CePd3Ga8 (R-3m): theory against experiment

Volume
- calculated, DFT-r2SCAN: 16.86 Å³/atom
- experiment: 17.00 Å³/atom (293 K, diffraction)